DFT results

Crystal	Space group	experiment	Functional	Remark	Theoretical band gap [eV]
MgInGaS4	I-4	-	evGW0	-	4.08
LiSbS	P4/nmm, No. 129	-	HSEsol	-	0.00
Sc3MoN4	I-43m, No. 217	-	G0W0 with spin-orbit coupling	-	1.50
Ca3MoO6	P21/c, No. 14	-	HSE06	-	3.89
cadmium silicon diphosphide	I-42d, No. 122	band gap 2.1 eV (single crystal)	HSE06+D3	-	1.92
Ag2CdSiS4	I-42m	Ag2CdSiS4 (Pmn21): band gap 2.56 eV (powder, diffuse reflectance)	DD-RSH-CAM with spin-orbit coupling	-	2.65
Li2Cd5O5	P3m1, No. 156	-	HSE06	-	0.00
AgZnGaSe3	C2221, No. 20	-	HSE06	-	1.58
lead zirconium oxide	Amm2, No. 38	-	G0W0 with spin-orbit coupling	-	3.71
Rh4GaGe3	R3, No. 146	-	r2SCAN	-	0.00
TiMo3	Immm, No. 71	-	r2SCAN	-	0.00
lead metagermanate	R-3, No. 148	PbGeO3 (phase not stated): optical gap 3.94 eV (powder, nanostructure, flower-like microstructures of nanorods 100-300 nm wide, optical absorption edge)	HSE06+D3	-	3.79
ScAuGe	P63mc	-	r2SCAN	-	0.00
NdCrB4	Pbam, No. 55	-	HSE06	4f levels left out	0.00
TaI2Br2	Immm, No. 71	-	HSE06+D3	-	1.77
Ga4Sb3As	I-42m, No. 121	GaAs0.25Sb0.75 (alloy, F-43m): band gap 0.68 eV (polycrystal, 300 K, optical)	G0W0 with spin-orbit coupling	-	0.65
SrSb	P-62m, No. 189	-	HSE06	-	0.32
TaSb3O7	P1, No. 1	-	DD-RSH-CAM with spin-orbit coupling	-	3.98
ZnGa2GeN4	Pmn21, No. 31	ZnGa2GeN4 (alloy, P63mc): band gap 3.02 eV	an optimally tuned hybrid with spin-orbit coupling	-	3.50
Ag2SiTe2Se	Cmc21, No. 36	-	DD-RSH-CAM with spin-orbit coupling	-	1.22
LiC2O2	C2/m, No. 12	-	HSE06	-	3.68
KCuTe2	P4/nmm	-	r2SCAN	-	0.00
Nb3Te2	I4/mmm, No. 139	-	r²SCAN+rVV10	-	0.00
Ca4Ti3O10	Pbca	-	HSE06	-	4.06